Computed values

With r2SCAN+U+rVV10, we obtain for tetragonal CrHfF6 (space group I4/mmm, No. 139) a mean atomic volume of 17.1 Å³ per atom.
Calculations on trigonal Mg5S4Br2 (space group P3m1, No. 156) (spin-paired calculation) with r2SCAN+rVV10 yield an enthalpy of formation of -1.61 eV/atom.
With an independent-particle absorption spectrum (r2SCAN+rVV10, shifted to HSE06's gap), we obtain for cubic cesium thallium trichloride (CsTlCl3) (space group Fm-3m, No. 225) (gap: HSE06, wavelength: 1064, thickness: 500) a calculated absorption onset relative to the band gap of 0.66 eV, a n at 1064 nm of 2.17 and a Δn at 1064 nm of 0.000.
Calculations on Zn2SnON2 (space group Cmc21) with r²SCAN yield a mean atomic volume of 12.9 Å³ per atom.
Calculations on orthorhombic magnesium metaborate (MgB2O4) (space group Ama2, No. 40) with r²SCAN yield a calculated bandgap energy of 6.36 eV.
Calculations on tetragonal LuHfIr (space group P4/nmm, No. 129) with PBE yield a mean atomic volume of 22.7 Å³ per atom.
Calculations on Hf2S (space group P63/mmc) with r2SCAN+rVV10 yield an enthalpy of formation of -1.20 eV/atom.
As measured, Cs2CuSbCl6 (double perovskite, Fm-3m) has an optical gap of 1.5 eV (film, 298 K, direct, UV-Vis Tauc plot). Calculations on cubic Cs2CuSbCl6 with HSEsol yield a calculated bandgap energy of 1.67 eV.
Calculations on tetragonal copper bismuth oxide (Bi2CuO4) (space group I422, No. 97) with r2SCAN+rVV10 yield an enthalpy of formation of -1.00 eV/atom.
With r²SCAN, we obtain for monoclinic cobalt hydroxyphosphate (Co2(PO4)(OH)) (space group Cc, No. 9) a mean atomic volume of 10.4 Å³ per atom.
In experiments on Sr3GaN3 (P63/m), the density is 4.616 g/cm³ (hexagonal, 235 K, X-ray density). With PBE, we obtain for hexagonal Sr3GaN3 (space group P6_3/m, No. 176) a density of 4.55 g/cc, an energy above the convex hull of competing phases of -39 meV atom⁻¹ and a cohesive energy (E_coh) of 3.95 eV/atom.
With r²SCAN, we obtain for monoclinic Ca2BN2I (space group C2/m, No. 12) a density of 3.09 g/cc and a cohesive energy (E_coh) of 5.01 eV/atom.
In the lab, ZnRh2O4 (Fd-3m) shows a volume of 11.12 Å³/atom (diffraction). Calculations on spinel zinc rhodium oxide with PBE yield a mean atomic volume of 11.4 Å³ per atom.
Calculations on BaCrP (space group P4/nmm) with r2SCAN+rVV10 yield an enthalpy of formation of -0.81 eV/atom.
With r²SCAN, we obtain for orthorhombic CuCdV2O6 (space group Immm, No. 71) a density of 6.25 g/cc, an energy above the convex hull of competing phases of 95 meV atom⁻¹, a cohesive energy (E_coh) of 5.11 eV/atom and a D(EF) of 0.26 per eV per atom.
Calculations on monoclinic MnICl (space group C2/m, No. 12) with r2SCAN+U yield an enthalpy of formation of -1.24 eV/atom.
With r²SCAN, we obtain for tetragonal Mn2Co4AlSi (space group P4/mmm, No. 123) a mean atomic volume of 11.1 Å³ per atom.
Calculations on monoclinic WAsOF7 (space group P2_1/m, No. 11) with r2SCAN+D4 yield an energy above the convex hull of competing phases of 16 meV atom⁻¹.
In experiments on Bi3SbO7 (P-1), the volume is 14.88 Å³/atom (diffraction). With r²SCAN, we obtain for triclinic Bi3SbO7 (space group P-1, No. 2) a mean atomic volume of 15.0 Å³ per atom.
With r2SCAN+U+rVV10, we obtain for triclinic RbFeI4 (space group P-1, No. 2) a mean atomic volume of 42.4 Å³ per atom.
With r²SCAN, we obtain for monoclinic InGaTe2 (space group Cm, No. 8) a calculated bandgap energy of 0.72 eV.
With r2SCAN+U, we obtain for monoclinic NiNbO4 (space group P2/c, No. 13) a magnetization M of 0.17 μB per atom.
Calculations on rhombohedral Th2IrI2 (space group R-3m, No. 166) with PBEsol, harmonic yield a PBEsol frequency of the lowest zone-center optical mode (imaginary given as negative) of 40 cm^-1, a PBEsol maximum zone-center phonon frequency without the nonanalytic term of 154 cm^-1, a PBEsol-calculated frequency of the lowest-lying cell-doubling phonon (negative for an unstable mode) of 8 cm^-1, a largest imaginary phonon frequency from PBEsol (shown as negative, 0 if none) of 0 cm^-1, a maximum phonon frequency (PBEsol) of 161 cm^-1 and an average phonon frequency (PBEsol) of 90 cm^-1.
Calculations on cubic NaSr2Cd (space group Fm-3m, No. 225) with r²SCAN yield a density of 3.44 g/cc, an energy above the convex hull of competing phases of 55 meV atom⁻¹, a cohesive energy (E_coh) of 1.56 eV/atom and a D(EF) of 1.15 per eV per atom.